Computed values

compound & symmetry & system & theory & remark & result & experiment \\
\hline
WMoS$_2$O$_2$ & Cmmm & - & revTPSS & doubtful: it includes the strain energy of another functional's geometry & mixing enthalpy with respect to Cmmm WMoO$_4$ and Cmmm WMoS$_4$ 124.7 meV per atom & - \\
Zn$_2$Cd$_2$S$_2$SeTe & Pm & - & DFT-r2SCAN & - & average bond length from Zn to its 4 closest atoms 2.465 angstrom & - \\
NbSSe & R3m & atomically thin sheet, 1 layer & vdW-DF-cx & doubtful: it includes the strain energy of another functional's geometry & formation energy per atom -0.97 eV per atom & - \\
SrAlSn & P6$_3$/mmc & - & WC & doubtful: it includes the strain energy of another functional's geometry & formation energy per atom -0.49 eV per atom & - \\
(0001) rhombohedral Bi surface & R-3m & 7.8 Å film & DFT-PBEsol & - & specific surface energy 0.27 J/m2 & Bi (phase not stated): mean surface energy 0.521 J/m² (512 K, in vacuum or argon) \\
breithauptite (NiSb) & P6$_3$/mmc & (10-10) face, 3.4 Å film & DFT-r2SCAN & - & work function φ 5.05 eV & - \\
NbW3 & Cmmm & - & DFT-PBEsol & - & unit-cell edge length a 3.176 angstrom; b-axis length 4.491 angstrom; cell parameter along the c axis 9.020 angstrom; mass per unit volume 16.64 g cm⁻³; average nearest-neighbor distance ⟨d$_{NN}$⟩ 2.727 angstrom; closest atom–atom distance 2.719 angstrom & - \\
Mo2SeS3 & Cm & sheet, 2 layers & HSE06@PBE & doubtful & ionization potential 5.46 eV & - \\
silver subfluoride (Ag$_2$F) & P-3m1 & C$_{\mathrm{F}}$ defect, 25% C & PBE+D3 & doubtful & N(E) within ~0.4 eV of E$_F$ 0.384 states/eV per atom & - \\
ZnS & I-4m2 & under -1.2% of biaxial strain in the (001) plane & DFT-PBE & - & unit-cell edge length a 3.804 angstrom; cell parameter along the c axis 5.534 angstrom & - \\
CdZn$_3$S$_2$Se$_2$ & P3m1 & In$_{\mathrm{Zn}}$ defect (site 1 of 3), 16.7% In & DFT-PBEsol & - & unit-cell edge length a 3.963 angstrom; cell parameter along the c axis 13.61 angstrom; avg. dopant–NN distance (4 neighbors) 2.712 angstrom; ΔV/V (per-atom volumes) 4.721 % & - \\
ZnSe & - & - & DFT-PBEsol & - & volume 22.4 Å³/atom & volume 22.55 Å³/atom (diffraction) \\
(100) ScNbSi$_2$ surface & Pmn2$_1$ & 3.7 Å film & DFT-PBE & - & ionization potential 4.08 eV & - \\
SnGeC$_2$ & - & atomically thin sheet & DFT-HSE06 & - & electron affinity χ 2.50 eV & - \\
SO6I2 & C2/c & sheet, 1 layer & PBE+D3(BJ) & - & average nearest-neighbor distance ⟨d$_{NN}$⟩ 1.723 angstrom; height difference Δz between the highest and lowest atoms 1.811 angstrom; unit-cell edge length a 4.676 angstrom; b-axis length 15.32 angstrom & - \\
(010) Al$_4$P$_3$As surface & Cm & 3.9 Å film & DFT-PBE & - & ionization potential 5.97 eV & - \\